* CuBS2 (space group No. 122): r2SCAN+rVV10 crystallographic density Dx 4.12 g/cm3, E_compound − E_competing phases -23 meV atom⁻¹, energy of cohesion 4.61 eV per atom
* ThSiTe (space group P-3m1): r2SCAN+rVV10 theoretical band gap Eg 0.00 eV
* cesium cadmium phosphate (CsCdPO4) (space group No. 173), gap: HSE06, wavelength: 589, thickness: 500: an independent-particle absorption spectrum (r2SCAN+rVV10, shifted to HSE06's gap) theoretical energy of the absorption threshold above the fundamental gap 0.88 eV, spread of the absorption onset energy E_onset between polarisations 0.08 eV, absorption coefficient at 589 nm 0.00 per μm, photovoltaic efficiency limit for an absorber thickness of 500 nm 0.0 %, RI at 589 nm 1.65, Δn(589 nm) 0.031
* LuPaO4 (space group No. 123): r²SCAN high-frequency relative permittivity 5.08, lowest optical phonon frequency at Γ 111 cm^-1, highest Γ-point phonon frequency including LO–TO splitting 636 cm^-1
* Sr3ScCrO6 (space group No. 167): r²SCAN mean atomic volume 13.4 A^3/atom
* Sr2Pt2In (space group No. 15): r²SCAN mean atomic volume 25.2 A^3/atom; vs experiment: volume 24.86 Å³/atom (diffraction)
* 42% MgSe-alloyed ZnSe (dopant: N at 10^19.4/cm³, T_growth: 300 °C, anion share: 0.31, hydrogen pressure during growth: 10^0 bar): VASP (PBEsol with hybrid band edges) log10 of the free hole concentration p in cm⁻³ 8.601, log₁₀ of the concentration of compensating charges in cm⁻³ 12.57, supersaturation (μ − μ_sat) 0.388 eV
* AcGaSi (space group No. 51): r²SCAN ΔHf -0.71 eV per atom